Simulation summary

Crystal; Space group; Case; Method; Remark; EA [eV]; experiment
Sn2S3Se (1 1 0); Imm2, No. 44; 15.7 Å film; PBE+D3(BJ); -; 5.25; -
3C-SiC; F-43m; (110) surface, 10.9 Å film, hydrogen-capped; MS2; -; 3.18; -
Pb3SSeTe (11-20); P3m1, No. 156; 6.5 Å film; PW91; -; 4.00; -
In2SeS; R3m, No. 160; atomically thin sheet, 2 layers; LDA; doubtful; 5.21; -
SiO2 (0 1 0); Cc, No. 9; 4.4 Å film; PBE+D3; -; 2.72; SiO2 (phase not stated): electron affinity = 0.9 eV
InSbSeTe2; R3m, No. 160; atomically thin sheet, 1 layer; PBEsol+D3(BJ); doubtful; 5.16; -
zinc-blende CuBr (1 1 0); -; 6.1 Å film; r2SCAN; -; 4.00; -
GaP (1 1 0); -; 3.8 Å film; HSE06@PBE; -; 3.48; electron affinity = 3.74 eV ((110) face, photoemission ionisation energy less the band gap)